| compound | symmetry | system | method | remark | result | measured |
|---|---|---|---|---|---|---|
| B1 zirconium(III) nitride | - | - | r²SCAN | - | density of states within about 0.4 eV of the Fermi level 0.320 states/eV per atom; Drude plasma energy (mean over directions) 8.904 eV; resistivity times mean free path, ρλ (mean over directions) 6.690 10⁻¹⁶ Ω m² | ZrN (Fm-3m): plasma energy = 8.08 eV (film, Drude-Lorentz fit to a published dielectric function) |
| tetragonal Ag1 Li1 | P4/mmm | - | r2SCAN+D4 | - | density of states within about 0.4 eV of the Fermi level 0.253 states/eV per atom | - |
| trigonal Ag3 Li1 Mg2 | P-3m1 | - | LDA | - | density of states within about 0.4 eV of the Fermi level 0.291 states/eV per atom; shear modulus (Hill average) 25.55 GPa; Young's modulus (Hill average) 68.75 GPa; highest zone-centre vibration of the computed cell 346.5 cm⁻¹; energy of mixing from MgAg and LiAg in the Pm-3m structure -2.390 meV/atom; Poisson's ratio (Hill average) 0.345 | - |
| Ta2VB6 | R-3m | - | PBEsol | - | density of states within about 0.4 eV of the Fermi level 0.390 states/eV per atom; shear modulus (Hill average) 221.8 GPa; Young's modulus (Hill average) 537.3 GPa; highest zone-centre vibration of the computed cell 879.3 cm⁻¹; energy of mixing from TaB2 and VB2 in the P6/mmm structure 14.52 meV/atom; Poisson's ratio (Hill average) 0.211 | - |
| L12 PtAu3 | Pm-3m | - | PBE | - | density of states within about 0.4 eV of the Fermi level 0.457 states/eV per atom; energy of mixing from Pt and Au in the Fm-3m structure 37.95 meV/atom | - |
| Ir (iridium) | - | - | PBE | - | density of states within about 0.4 eV of the Fermi level 0.999 states/eV per atom | - |
| trigonal TiAl (titanium monoaluminide) | P-3m1 | m/n superlattice, m = 4, n = 4 | PBEsol | - | density of states within about 0.4 eV of the Fermi level 0.868 states/eV per atom | - |
| rock-salt tantalum(IV) carbide | Fm-3m | - | PW91 | - | density of states within about 0.4 eV of the Fermi level 0.322 states/eV per atom; Drude plasma energy (mean over directions) 8.110 eV; resistivity times mean free path, ρλ (mean over directions) 7.091 10⁻¹⁶ Ω m² | plasma energy = 7.9 eV (fit to optical phase data) |
| cubic Nb1 V1 | Pm-3m | - | PBE | - | density of states within about 0.4 eV of the Fermi level 1.607 states/eV per atom; energy of mixing from V and Nb in the Im-3m structure 55.61 meV/atom | - |
| tetragonal Pb3 Sr5 | I4/mmm | - | r²SCAN | doubtful | density of states within about 0.4 eV of the Fermi level 0.549 states/eV per atom | - |
| cubic In4 N1 Sb3 | P-43m | - | PBEsol | doubtful | density of states within about 0.4 eV of the Fermi level 0.349 states/eV per atom | - |
| rhombohedral B6 Mo2 V1 | R-3m | - | r²SCAN | - | density of states within about 0.4 eV of the Fermi level 0.440 states/eV per atom | - |
| W (wolfram) | - | - | PW91 | - | density of states within about 0.4 eV of the Fermi level 0.491 states/eV per atom | - |
| tetragonal Ag1 Pb1 | P4/mmm | - | PBEsol | - | density of states within about 0.4 eV of the Fermi level 0.366 states/eV per atom; shear modulus (Hill average) 7.49 GPa; Young's modulus (Hill average) 21.65 GPa; highest zone-centre vibration of the computed cell 102.2 cm⁻¹; Poisson's ratio (Hill average) 0.446; longitudinal speed of sound in a polycrystal 2.590 km/s | - |
| NaCl-type tin antimonide | - | - | SCAN | - | density of states within about 0.4 eV of the Fermi level 0.471 states/eV per atom | - |
| bcc elemental lithium | - | - | LDA | - | density of states within about 0.4 eV of the Fermi level 0.496 states/eV per atom | - |